DFT results

PBEsol gives Cu₄Ag₂PdIn₃Sn₂ (Pm, no. 6) (+1% uniaxial deformation along [001]) a mean atomic volume of 19.1 Å3/atom.

r²SCAN predicts that BaIrGeO₆ (P312, no. 149) has a cell parameter a of 5.127 Å, a unit-cell parameter c of 5.795 Å, a mass density of 6.269 g cm⁻³, a mean nearest-neighbour (NN) spacing of 1.997 Å, a shortest bond length from Ba to its first coordination sphere of 2.678 Å and a maximum first-shell Ba–neighbour separation r_max of 2.678 Å.

WC predicts that Ti₃Cu intermetallic (Pm3̄m, no. 221) ((110) plane strained biaxially by +0.5%) has a calculated VBM–CBM gap of 0.00 eV.

r²SCAN gives the cadmium gallium selenide CdGa₄Se₇ (C2/c, no. 15) a cell parameter a of 16.57 Å, a unit-cell edge length b of 11.27 Å, a unit-cell parameter c of 6.972 Å, a mass density of 4.919 g cm⁻³, a mean nearest-neighbour (NN) spacing of 2.419 Å and a cell angle beta (conventional cell) of 101.7 deg.

r²SCAN gives MgZn₂SSe₂ (P3m1, no. 156) a mean atomic volume of 18.4 Å3/atom.

HSE06 predicts that Zr₄W intermetallic (I4/m, no. 87) has a mean atomic volume of 21.8 Å3/atom.

r²SCAN predicts that CuSn2Sb3 (Cc) (at 4 GPa) has a N(E) within ~0.4 eV of EF of 0.106 states/eV per atom.

HSE06 predicts that ZnTaNi2 (P4/mmm) has a mean atomic volume of 12.9 Å3/atom.

r²SCAN predicts that Co₅PdAl₆ intermetallic (Cmmm, no. 65) has a N(E) within ~0.4 eV of EF of 0.380 states/eV per atom, a spin polarization near the Fermi level of 38.79 % and a highest spin magnetic moment among all atomic sites of 0.710 μB.

r²SCAN gives the potassium ytterbium sulfide KYbS₂ (P6₃/mmc, no. 194) a bulk elastic modulus of 50 GPa.

HSE06 predicts that Li3TaO4 (Pmn21) (at 7.5 GPa) has a maximum first-shell Ta–neighbour separation r_max of 2.008 Å and a dilatation ΔV/V of -13.23 %.

MACE-MPA-0 (machine-learned potential) gives the calcium magnesium lanthanum oxide CaMgLa₂O₅ (Immm, no. 71) a min. optical phonon freq. at Γ (imag. as negative) of -162.1 cm⁻¹.

HSE06 predicts that α-BaZrP₂O₈ has a cell parameter a of 8.662 Å, a unit-cell edge length b of 5.314 Å, a unit-cell parameter c of 7.905 Å, a mass density of 3.824 g cm⁻³, a mean nearest-neighbour (NN) spacing of 1.676 Å and a cell angle beta (conventional cell) of 92.70 deg. As measured, it has a = 8.563, b = 5.308, c = 7.896 Å (298 K, powder X-ray diffraction, on the paper's own axes).

PET-OMat-S (machine-learned potential) gives Sc4Pt2PdNi (R-3m) a bulk elastic modulus of 122 GPa.

r²SCAN predicts that TiNb2 (Cmcm) (-2% biaxial strain in the (100) plane) has a mean atomic volume of 17.4 Å3/atom.

PBEsol gives Zn6LaSc (P4/mmm) a N(E) within ~0.2 eV of EF of 0.365 states/eV per atom.

PBEsol gives Pt₃AgCu₄In₄ intermetallic (P3m1, no. 156) (same cell size and shape as Ni₃AgCu₄In₄) a N(E) within ~0.4 eV of EF of 0.300 states/eV per atom.

MACE-MPA-0 (machine-learned potential) gives MgHg₃Se₂Te₂ (Cmmm, no. 65) a formation energy from the elements of -0.25 eV atom⁻¹.

SevenNet-0 (machine-learned potential) gives LuAg₅ intermetallic (C2/m, no. 12) a min. optical phonon freq. at Γ (imag. as negative) of 65.67 cm⁻¹.

MACE-MPA-0 (machine-learned potential) predicts that La₂PdMgSb₂O₂ (P4̄m2, no. 115) has an elastic modulus C44 of 32.12 GPa, a Poisson's ratio from the Hill-averaged bulk and shear moduli of 0.329, a polycrystalline P-wave velocity of 4.189 km/s, a transverse sound velocity vt of the polycrystalline aggregate of 2.115 km/s and a Debye temperature derived from elastic moduli of 254.5 K.

HSE03 predicts that SiGe (P4̄m2, no. 115) has a calculated VBM–CBM gap of 0.80 eV. In experiments on Si0.5Ge0.5 (alloy, amorphous), the optical gap is 1.43 eV (film, hydrogenated a-Si,Ge:H, about 50 at.% Ge, magnetron sputtered, Tauc plot).

rVV10 predicts that carbon (C) (R3̄m, no. 166) (shear strain of +3.6% between the [11̄00] and [112̄0] directions) has a calculated VBM–CBM gap of 0.00 eV. Experiment gives unstrained C (diamond) a band gap of 5.47 eV (near room temperature).

HSE06 predicts that TaNbRu₂Co₂ intermetallic (Imm2, no. 44) has a N(E) within ~0.2 eV of EF of 0.971 states/eV per atom.

WC gives Ca₂CoZnO₂S₂ (P3m1, no. 156) a formation energy from the elements of -1.75 eV atom⁻¹.

PET-OMat-S (machine-learned potential) predicts that Nb₄Cu₃Rh intermetallic (Pmmm, no. 47) has a min. optical phonon freq. at Γ (imag. as negative) of 90.68 cm⁻¹.

HSE06 predicts that Cs₂SeS₂ (Cmc2₁, no. 36) (-3% uniaxial deformation along [001], cell otherwise fixed) has a calculated VBM–CBM gap of 2.23 eV.

MACE-MPA-0 (machine-learned potential) predicts that RbCuGe2 (P42/mmc) has a mean atomic volume of 44.5 Å3/atom.

SCAN+rVV10 predicts that the thallium ytterbium sulfide TlYbS₂ (P6₃/mmc, no. 194) has a CBM effective mass of 0.38 m₀.

rVV10 predicts that Hf₄Se₅S₃ (Pm, no. 6) (Pm chemical order, 46% hetero-pairs) has a formation energy from the elements of -1.43 eV atom⁻¹.

vdW-DF2 gives zirconium(IV) selenide (ZrSe₂) (R3̄m, no. 166) a mean atomic volume of 29.1 Å3/atom.

r²SCAN predicts that TaNb₆Co₆ intermetallic (R3̄m, no. 166) has a formation energy from the elements of -0.11 eV atom⁻¹.

r²SCAN predicts that X2-scandium monosilicate ((001) plane strained biaxially by +1.5%) has a mean atomic volume of 11.9 Å3/atom.